{"formula": "AlBN2", "sg": "Cm", "case": "+1.6% biaxial strain in the (100) plane, other dimensions held", "xc": "DFT (PBEsol)", "lowest optical phonon at the zone centre (negative if imaginary) [cm⁻¹]": 247.5, "mean electronic relative permittivity": 5.056}
{"formula": "YGe3", "sg": "Cmcm, No. 63", "case": "(001) plane strained biaxially by -3%, remaining dimensions unchanged", "xc": "r2SCAN meta-GGA", "density of states within about 0.2 eV of the Fermi level [states/eV per atom]": 0.281, "energy relative to the unstrained cell [meV/atom]": 23.12, "mean in-plane stress, positive in tension [GPa]": -6.392}
{"formula": "tetragonal lead(II) titanate", "case": "-1% (001) biaxial strain", "xc": "r2SCAN meta-GGA", "computed band gap [eV]": 2.27}
{"formula": "Cs2Cu2TiSe4", "sg": "P42/mcm", "case": "at 1 GPa", "xc": "r2SCANh", "computed band gap [eV]": 2.15}
{"formula": "Ta3V", "sg": "P2/m, No. 10", "case": "+1.6% (001) biaxial strain", "xc": "DFT (PBEsol)", "volume [Å³/atom]": 16.8}
{"formula": "hafnium(IV) sulfide", "case": "ultrathin sheet, ε = +4% along the shortest lattice translation, zero transverse strain", "xc": "DFT (PBE)", "energy relative to the unstrained cell [meV/atom]": 13.83, "uniaxial stress, positive in tension [N/m]": 2.868}
{"formula": "MgCuW2O8", "sg": "P2, No. 3", "xc": "TPSS", "remark": "doubtful: it includes the strain energy of another functional's geometry", "energy of formation [eV/atom]": -1.96}
{"formula": "Na6GeS", "sg": "P-6m2, No. 187", "case": "P = 4 GPa", "xc": "DFT (PBE)", "volume [Å³/atom]": 22.3}
{"formula": "RbAgO", "sg": "I4/mmm, No. 139", "xc": "r2SCAN meta-GGA", "density [g/cm³]": 4.748, "mean distance to the nearest neighbour [Å]": 2.310, "lattice constant a [Å]": 10.05, "lattice constant c [Å]": 5.802, "mean distance from the Rb site to its 4 nearest neighbours [Å]": 2.869, "experiment": "a = 10.025, c = 5.67 Å"}
{"formula": "ZrNiAl", "sg": "P-62m, No. 189", "case": "-1% (11-20) biaxial strain", "xc": "DFT (PBE)", "volume [Å³/atom]": 15.9}
{"formula": "MoSeTe", "case": "sheet, +0.5% biaxial strain in its plane", "xc": "LAK", "energy relative to the unstrained cell [meV/atom]": 0.624, "mean in-plane stress, positive in tension [N/m]": 0.578}
{"formula": "Cd4Hg2S5Te", "sg": "P3m1, No. 156", "xc": "PET-MAD-S 1.6+D3(BJ) (machine-learned potential)", "volume [Å³/atom]": 26.6}
{"formula": "ZrHf3Si8", "sg": "Amm2, No. 38", "xc": "DFT (PBE)", "volume [Å³/atom]": 16.5}
{"formula": "alpha-moly disilicide", "sg": "I4/mmm, No. 139", "xc": "DFT (PBE)", "volume [Å³/atom]": 13.6, "experiment": "volume = 13.42 Å³/atom (diffraction)"}
{"formula": "TiSi3O8", "sg": "I-42d, No. 122", "case": "I212121 site ordering", "xc": "DFT (PBEsol)", "volume [Å³/atom]": 18.6}
{"formula": "manganese monotelluride", "sg": "Cmc2_1, No. 36", "xc": "HSE06 hybrid DFT", "largest spin moment on one atom [μB]": 4.386, "experiment": "MnTe (NiAs type, P63/mmc): ordered moment = 5 μB (for Mn)"}
{"formula": "willemite-II trisilicon tetranitride", "sg": "I-43d, No. 220", "case": "+1.12% shear deformation between [001] and [110]", "xc": "DFT-LDA", "computed band gap [eV]": 3.83, "experiment": "unstrained Si3N4 (amorphous): band gap = 5.0 eV (approximate value)"}
{"formula": "Al6Se5S", "case": "ultrathin sheet", "xc": "DFT-LDA", "ionization energy [eV]": 5.80}
{"formula": "Mg2CdCaSe4", "sg": "Cm, No. 8", "xc": "DFT (PBEsol)", "energy of formation [eV/atom]": -1.16}
{"formula": "stannic sulfide", "sg": "Fm-3m, No. 225", "xc": "PW91", "computed band gap [eV]": 0.00, "experiment": "SnS2 (2H, P-3m1): band gap = 2.2 eV (indirect)"}
{"formula": "lanthanum lutetium oxide", "sg": "P3m1, No. 156", "case": "P = 8 GPa", "xc": "DFT (PBEsol)", "volume [Å³/atom]": 13.6}
{"formula": "α-caesium chloride", "sg": "Pm-3m, No. 221", "xc": "B3PW91", "computed smallest direct gap [eV]": 7.132, "experiment": "band gap = 8.3 eV (CsCl type, mostly low-temperature values)"}
{"formula": "YSc2InN4", "sg": "I-4m2, No. 119", "xc": "DFT (PBEsol)", "computed band gap [eV]": 0.69}
{"formula": "TaNbSi2", "sg": "R-3m, No. 166", "xc": "DFT (PBE)", "density of states at the Fermi level [states/eV per atom]": 0.619, "mean Fermi velocity [10⁵ m/s]": 5.464}
{"formula": "Cu3PSb", "sg": "Pmm2, No. 25", "case": "at the lattice parameters of Cu3PAs", "xc": "DFT (PBEsol)", "density of states within about 0.2 eV of the Fermi level [states/eV per atom]": 0.441}
{"formula": "In4P2AsSb", "sg": "Pmm2, No. 25", "xc": "SevenNet-l3i5 (machine-learned potential)", "remark": "without LO-TO splitting", "top optical phonon [cm-1]": 318}
{"formula": "Bi2S2Se", "sg": "P-3m1, No. 164", "xc": "HSE06 hybrid DFT", "computed band gap [eV]": 0.29}
{"formula": "Ag2NiSn", "sg": "Pm, No. 6", "case": "+1.2% (001) biaxial strain", "xc": "DFT (PBEsol)", "volume [Å³/atom]": 16.8}
{"formula": "SrSnO2", "sg": "P4mm, No. 99", "xc": "mBJ", "computed smallest direct gap [eV]": 1.641}
{"formula": "CrMoN2", "sg": "P3m1, No. 156", "case": "uniaxially strained by -1% along [1-100]", "xc": "PET-OMat-S (machine-learned potential)", "energy relative to the unstrained cell [meV/atom]": 0.081, "uniaxial stress, positive in tension [GPa]": -4.005}
{"formula": "Rb2Cs2PBr", "sg": "R-3m", "xc": "HSE03", "remark": "doubtful: the step to a band edge, which was taken from another method's bands, may not hold here", "computed smallest direct gap [eV]": 0.540}
{"formula": "Cu2Sc2S3Se", "sg": "C2, No. 5", "xc": "PET-OMat-S (machine-learned potential)", "lowest optical phonon at the zone centre (negative if imaginary) [cm⁻¹]": 55.67}